crystal & space group & case & theory & remark & result & expt. \\
\hline
Rb2TlCl5 & No. 107 & in the Cs2TlCl5 lattice & r²SCAN & - & calculated band gap 2.63 eV & - \\
C20H12N4S4 & No. 15 & pressure: 3 GPa & r²SCAN & - & calculated band gap 1.30 eV & - \\
wurtzite indium monoantimonide & - & - & LDA & doubtful: it includes the strain energy of another functional's geometry & energy relative to the C2/m structure -148.8 meV/atom & - \\
L12 trinickel aluminide & - & - & r²SCAN & - & bulk modulus 201 GPa & bulk modulus 171 GPa \\
IrRu7 & No. 225 & applied [110]–[001] shear of +1.5% & r²SCAN & - & density of states within about 0.2 eV of the Fermi level 0.966 states/eV per atom; energy relative to the unstrained cell 2.613 meV/atom; shear stress 4.032 GPa & - \\
C5H5NO & No. 92 & pressure: 2 GPa & rVV10 & - & hole mass (harmonic mean over directions) 2.891 m_e & - \\
CeZnIn & No. 194 & - & SevenNet-0 (machine-learned potential) & - & volume 23.4 Å³/atom & - \\
Bi2Si3O9 & No. 176 & -2.4% [1-100] uniaxial strain & M11 & - & calculated band gap 10.53 eV & - \\
WPtCu & I4mm & - & r2SCAN+rVV10 & - & volume 14.0 Å³/atom & - \\
BaSiCl6 & No. 225 & - & TASK & - & calculated smallest direct gap 4.631 eV & - \\
CrNiF6 & No. 148 & biaxially strained by -2% in the (0001) plane & GAM & - & net magnetic moment 0.00 μB/atom & - \\
Fe7InN2 & No. 225 & biaxially strained by +1.5% in the (001) plane & LDA & - & density of states within about 0.2 eV of the Fermi level 1.138 states/eV per atom; spin polarisation near the Fermi level -20.60 %; largest spin moment on one atom 2.938 μB & - \\
C8H5NiS5 & No. 4 & pressure: 3 GPa & r2SCAN+rVV10 & - & net magnetic moment 0.05 μB/atom & - \\
Ta6C3N & No. 146 & - & r²SCAN & - & volume 12.7 Å³/atom & - \\
LuCu6Se8 & No. 225 & - & PBEsol & without LO-TO splitting & highest zone-center phonon frequency 240 cm-1 & - \\
MgBi2O4 & No. 12 & pressure: 1.5 GPa & r2SCAN0+SOC & - & calculated band gap 3.86 eV & - \\
AgSn & No. 191 & - & r²SCAN & - & formation energy 0.18 eV/atom & - \\
SrB2MnO6 & No. 148 & parallel spins & r²SCAN & - & net magnetic moment 0.30 μB/atom & - \\
BaSc2Te4O12 & No. 2 & - & MACE-MPA-0 (machine-learned potential) & - & volume 17.8 Å³/atom & - \\
Gd4BiSbS4 & No. 123 & - & PBEsol & - & net magnetic moment 2.77 μB/atom & - \\
bismuth monosulfide (BiS) & No. 164 & - & r2SCAN+D3(BJ) & doubtful & density of states within about 0.4 eV of the Fermi level 0.136 states/eV per atom & - \\
RbBrF & I4/mmm & - & TM & - & formation energy -1.96 eV/atom & - \\
La4NiO8 & No. 65 & - & r²SCAN & - & volume 13.8 Å³/atom & - \\
Ti5Co4Pt & No. 123 & - & PBEsol & doubtful & lattice constant c 15.86 Å & - \\